Calculated properties

* GaAl3N4 (P-4m2): r2SCAN (remark: doubtful) hole effective mass (harmonic mean over directions) 0.673 mₑ
* Ta3NbCN3 (Cm), pressure: 3 GPa: r2SCAN V/N 13.1 Å^3/atom
* NbTiSe3Te (P3m1): r2SCAN (remark: doubtful: the average over energy may be far from the value at the Fermi level itself, and can even change the other way) electronic DOS in a window of about ±0.2 eV centered on the Fermi energy 0.802 states/eV per atom
* NiAg (Pm-3m): rev-vdW-DF2 calculated energy gap 0.00 eV
* InTe-II, under biaxial strain of -2.4% in the (001) plane: PBEsol V/N 28.4 Å^3/atom; vs experiment: unstrained InTe (Fm-3m): volume 29.22 Å³/atom (diffraction)
* stishovite (SiO2) (P42/mnm): PBE+D3 (remark: doubtful: it includes the strain energy of another functional's geometry) relative energy vs. the P6422 polymorph -28.73 meV atom⁻¹
* Sb (Fm-3m): LAK V/N 29.2 Å^3/atom; vs experiment: volume 24.49 Å³/atom (diffraction)
* WMo3Te8 (Pm), under biaxial strain of +3% in the (001) plane: PBE+D3(BJ) V/N 24.9 Å^3/atom